First-principles data

* chalcopyrite beryllium silicon nitride (I4̄2d): PET-OMat-S+D3(BJ) (machine-learned potential) mean atomic volume 8.3 Å^3/atom; vs experimental value: BeSiN2 (Pna21): volume = 8.36 Å³/atom (diffraction)
* Sr₂IrNiO₆ (I4/m): DFT-PBE unit cell dimension a 5.552 Å, length of lattice vector c 8.040 Å, volumetric mass density 6.997 g/cm3, mean NN distance 2.091 Å, minimum distance from Ni to its nearest neighbors 2.029 Å, longest Ni–X distance (X = first-shell neighbor) 2.054 Å
* ordered Mg₀.₅Zn₀.₅Se (P3m1), ordered P3m1 structure with 38% unlike-atom pairs: DFT-PBE total energy minus that of the P3m1 configuration in which 25% of pairs are unlike 2.161 meV atom⁻¹
* GaAlNP (Pmm2), (010) plane strained biaxially by +1%: MACE-MPA-0 (machine-learned potential) energy relative to the unstrained structure 1.759 meV atom⁻¹, average in-plane stress (tensile positive) 1.845 GPa
* WCu (R-3m): MACE-MPA-0 (machine-learned potential) mean atomic volume 14.3 Å^3/atom
* pyrite-type copper disulfide, ε_[111] = -2%, uniaxial: DFT-r2SCAN near-Fermi-level density of states (DOS, window half-width ≈ 0.4 eV) 0.496 states/eV per atom, energy relative to the unstrained structure 2.720 meV atom⁻¹, σ (uniaxial, tension positive) -2.568 GPa
* rhombohedral bismuth (R3̄m): DFT-r2SCAN maximum zone-centre phonon frequency ω_max of the modelled cell 113.7 1/cm
* BaSrNb₂O₆ (Fm3̄m): WC (remark: doubtful: it includes the strain energy of another functional's geometry) formation energy from the elements -3.05 eV/atom
* TiOTe (P3m1): MACE-MPA-0 (machine-learned potential) formation energy from the elements -1.77 eV/atom
* ordered Al₀.₅Ga₁.₅O₃ (R3), (0001) plane strained biaxially by -1%: DFT-PBE harmonic mean of the directional hole effective masses 1.432 m₀, energy relative to the unstrained structure 2.886 meV atom⁻¹, average in-plane stress (tensile positive) -4.762 GPa
* T2-MgAl₂C₂: DFT (LDA) mean atomic volume 11.1 Å^3/atom; vs experimental value: volume = 11.49 Å³/atom (298 K, diffraction)
* Cd₃F₂Br₄ (I4/mmm), (001) plane strained biaxially by +2.4%: rev-vdW-DF2 calculated VBM–CBM gap 1.63 eV
* Ba₃CoRhO₆ (C2/c): PBE+U net magnetic moment μ 0.18 μB per atom
* Al₈Te₂Se₃S₃ (Cm): mBJ harmonic mean of the directional hole effective masses 0.467 m₀
* h-BN (P63/mmc), +3% uniaxial strain along [1-100], other dimensions held: GFN1-xTB (tight binding) calculated smallest direct gap 3.233 eV; vs experimental value: BN (hexagonal (layered), P63/mmc): smallest direct gap = 6.42 eV (film, 300 K, photocurrent excitation spectroscopy)
* In2AlAs3 (Imm2), on the lattice of In2AlP3: GLLB-SC calculated smallest direct gap 1.726 eV
* Mg₂CdZnTe₄ (P3m1), ordered P3m1 structure with 10% unlike-atom pairs: HSE06+D3(BJ) calculated VBM–CBM gap 2.12 eV
* WTiO₄ (Cmmm), (100) biaxial strain, ε∥ = -4.5%, ε⊥ = 0: SevenNet-0 (machine-learned potential) (remark: doubtful: it relaxed to a cell whose proportions differ from the given one's by over 8%) energy relative to the unstrained structure 86.85 meV atom⁻¹, average in-plane stress (tensile positive) -29.81 GPa
* Zn5Sn (R32), on the lattice of Au5Sn: DFT-PBE calculated VBM–CBM gap 0.00 eV
* ZrSiN₂O (Cm): DFT-PBE formation energy from the elements -1.72 eV/atom
* HfMoO₅ (Pm): PET-MAD-S 1.6+D3(BJ) (machine-learned potential) lowest optical phonon frequency at Γ (imaginary shown as negative) -282.0 1/cm
* InLi₇O₄ (Pmmm): SevenNet-l3i5 (machine-learned potential) mean atomic volume 11.5 Å^3/atom
* MnS (manganese sulfide) (P6₃/mmc), ε_[0001] = -3.6%, uniaxial: PET-OMat-S (machine-learned potential) mean atomic volume 14.6 Å^3/atom; vs experimental value: unstrained MnS (F-43m): volume = 21.95 Å³/atom (diffraction)
* Mg₃Mn₂O₆ (R3̄c): PBE+U mean atomic volume 10.6 Å^3/atom
* LaPt2GeGa (Pmm2): DFT-PBEsol formation energy from the elements -0.99 eV/atom
* IrPt₂PdSi₄ (Pm), ε_[001] = +3%, uniaxial: DFT (LDA) near-Fermi-level density of states (DOS, window half-width ≈ 0.2 eV) 0.257 states/eV per atom
* CoRu₂Si₆ (Immm), constrained to the CoNi₂Si₆ lattice: DFT-PBEsol calculated VBM–CBM gap 0.00 eV
* ZrAsBr, freestanding sheet: DFT-PBE lowest optical phonon frequency at Γ (imaginary shown as negative) 81.33 1/cm
* FeS (iron(II) sulfide) (P4/nmm): optB88-vdW (remark: not the ground state; doubtful: it relaxed to a cell whose proportions differ from the given one's by over 8%) net magnetic moment μ 0.71 μB per atom
* Na₆GeO (P6̄m2): DFT-PBE volumetric mass density 2.030 g/cm3, mean NN distance 2.706 Å, unit cell dimension a 5.038 Å, length of lattice vector c 8.435 Å, average nearest-neighbor distance at the 5-coordinate Ge site 2.865 Å
* InScAsCl (R3m), at a pressure of 2 GPa: rev-vdW-DF2 electron effective mass m* 1.21 m₀
* ordered Si₀.₅Ge₀.₅ (R3̄m): rSCAN mean atomic volume 21.4 Å^3/atom